Benchmark for GdCuSn (P63mc)

### Lattice constant a
| source | value | notes |
|---|---|---|
| PBE | 4.574 Å | calculated |
| lab | 4.534 Å | single crystal, single-crystal X-ray diffraction |
| lab | 4.533 Å | polycrystal, 295 K, powder X-ray diffraction |

### Lattice constant c
| source | value | notes |
|---|---|---|
| PBE | 7.395 Å | calculated |
| lab | 7.363 Å | single crystal, single-crystal X-ray diffraction |
| lab | 7.373 Å | polycrystal, 295 K, powder X-ray diffraction |